Simulation summary

## C4Cl6 (C2/m)
r2SCAN results
direction-averaged hole mass m<sub>h</sub> (harmonic mean): 2.196 m_0

## InAl5P2As4 (P3m1), at 2 GPa
HSE06 results
a-axis lattice constant: 3.978 Å
c-axis length: 19.55 Å
crystallographic density D<sub>x</sub>: 3.790 g/cm³
mean nearest-neighbor separation: 2.412 Å
min. As–1NN distance: 2.418 Å
longest As–X distance (X = first-shell neighbor): 2.602 Å

## ZrMnO<sub>4</sub> (P2<sub>1</sub>/c), in the TiMnO<sub>4</sub> lattice
PBEsol results
total magnetic moment per atom: 0.0 Bohr magnetons per atom

## rosiaite (PbSb<sub>2</sub>O<sub>6</sub>), -4.5% (0001) biaxial strain, out-of-plane dimension fixed
LAK results
direction-averaged hole mass m<sub>h</sub> (harmonic mean): 0.640 m_0
energy difference ΔE with respect to the unstrained lattice: 77.84 meV/atom
average of the two in-plane principal stresses (tension taken as positive): -19.52 GPa

## Pt<sub>5</sub>Si (P-62m)
PET-OMat-S (machine-learned potential) results
lowest q = 0 optical phonon frequency ν<sub>opt</sub> (minus sign if imaginary): -36.21 cm^-1

## epsilon-Cu3Sn (Pmmn)
r2SCAN results
formation enthalpy: 0.0 eV per atom
measured: formation enthalpy -32.8 kJ/mol, or -0.085 eV/atom (orthorhombic Cu3Ti type)

## Ta<sub>2</sub>SnSe<sub>4</sub> (Imm2)
SevenNet-0 (machine-learned potential) results
formation enthalpy: -0.7 eV per atom

## CuInSe<sub>2</sub> (R-3m)
r2SCAN results
density of electronic states g(E) within roughly 0.2 eV on either side of the Fermi level: 0.450 states/eV per atom
⟨v<sub>F</sub>⟩: 4.314 10⁵ m/s

## AgSbS<sub>16</sub>F<sub>6</sub> (C2/c)
rVV10 results
computed bandgap energy: 2.3 eV

## C<sub>22</sub>H<sub>14</sub>N<sub>2</sub> (P2<sub>1</sub>/c), 4 GPa
non-SCC DFTB+LJ (tight binding) results
remark: doubtful
conduction-band effective mass: 5.05 m_0

## Li2AgAsSeS3 (Cm)
MACE-MPA-0 (machine-learned potential) results
average volume per atom: 23 Å^3/atom

## LuGa<sub>2</sub>Al<sub>4</sub>P<sub>7</sub> (Imm2), 1 GPa
r2SCAN results
direction-averaged hole mass m<sub>h</sub> (harmonic mean): 0.525 m_0

## Nb<sub>4</sub>VC<sub>3</sub> (P6<sub>3</sub>/mmc)
MACE-MPA-0 (machine-learned potential) results
compression modulus: 252 GPa

## Co<sub>5</sub>Ga<sub>4</sub>Al (P4/mmm), +0.75% strain applied along the [110] axis
HSE06 results
computed bandgap energy: 0.0 eV

## Y<sub>4</sub>Ir<sub>3</sub>Au (P4/mmm), 3 GPa
r2SCAN results
a-axis lattice constant: 3.371 Å
c-axis length: 14.26 Å
crystallographic density D<sub>x</sub>: 11.57 g/cm³
mean nearest-neighbor separation: 2.946 Å
min. Y–1NN distance: 2.915 Å
longest Y–X distance (X = first-shell neighbor): 3.447 Å

## HfPdNiAl (F-43m)
PBEsol+DMFT results
largest long-lived d-shell local moment in the paramagnetic state: 0.101 Bohr magnetons
highest instantaneous on-site magnetic moment of the d electrons: 1.012 Bohr magnetons
quasiparticle mass enhancement 1/Z: 1.168

## Mn<sub>4</sub>FePtNi<sub>4</sub> (P4mm)
PBEsol+SOC results
total magnetic moment per atom: 2.0 Bohr magnetons per atom

## ZrSnPt2Se8 (P1)
r2SCANh results
computed minimum direct band gap: 1.560 eV

## TaMnNi5Rh (Pmmm), +1.6% uniaxial strain along [010]
SCAN results
density of electronic states g(E) within roughly 0.2 eV on either side of the Fermi level: 0.645 states/eV per atom
spin polarisation of the electronic states near the Fermi level: -33.52 %
largest atomic spin magnetic moment: 3.808 Bohr magnetons
energy difference ΔE with respect to the unstrained lattice: 2.490 meV/atom
applied uniaxial stress (σ > 0 for tension): 4.043 GPa

## Ba<sub>2</sub>LuBiO<sub>6</sub> (R-3)
sX-LDA results
computed bandgap energy: 3.4 eV

## Ba2BiTaO6 (C2/m), -4.5% uniaxial strain along [010]
GLLB-SC results
remark: doubtful
direction-averaged hole mass m<sub>h</sub> (harmonic mean): 0.462 m_0

## Mn<sub>4</sub>FePt<sub>3</sub> (Pmmm)
PBEsol results
total magnetic moment per atom: 2.1 Bohr magnetons per atom

## Mn<sub>5</sub>Rh (Amm2)
PBEsol results
formation enthalpy: 0.0 eV per atom

## Pb3SnTe4 (Cmmm)
MACE-MPA-0 (machine-learned potential) results
shear modulus (VRH average): 20.35 GPa
Young's modulus E in the Hill approximation: 51.83 GPa
ν<sub>VRH</sub>: 0.274
polycrystalline longitudinal sound velocity: 2.957 km/s
polycrystalline shear wave velocity: 1.651 km/s
Debye temperature (elastic): 167.7 K

## Ti3C2O (C2/m)
LDA results
computed bandgap energy: 0.0 eV

## La<sub>3</sub>YLu<sub>2</sub>O<sub>9</sub> (P3m1), +1.5% strain applied along the [0001] axis
HSE06 results
computed minimum direct band gap: 5.557 eV
energy difference ΔE with respect to the unstrained lattice: 1.044 meV/atom
applied uniaxial stress (σ > 0 for tension): 1.622 GPa

## KBa2BiO5 (Immm), -1.5% biaxial strain in the (010) plane, other dimensions held
r2SCAN results
energy difference ΔE with respect to the unstrained lattice: 5.696 meV/atom
average of the two in-plane principal stresses (tension taken as positive): -3.352 GPa

## CaSc<sub>2</sub>Pt<sub>3</sub> (P4/mmm)
MACE-MPA-0 (machine-learned potential) results
compression modulus: 92 GPa

## Na<sub>3</sub>Ba<sub>3</sub>As<sub>2</sub>Bi (P-62m)
PBEsol results
Debye temperature (elastic): 218.4 K

## PbBi<sub>2</sub>S<sub>4</sub> (Cmcm)
PBEsol results
average volume per atom: 25 Å^3/atom
measured: PbBi2S4 (Pnma): volume 25.03 Å³/atom (diffraction)

## Cu2CdSnS2Se2 (P1), P1 order with 67% unlike pairs
r2SCAN results
average volume per atom: 23 Å^3/atom

## Ca<sub>3</sub>PSb (Pmmn)
PET-OMAD-S (machine-learned potential) results
formation enthalpy: -1.1 eV per atom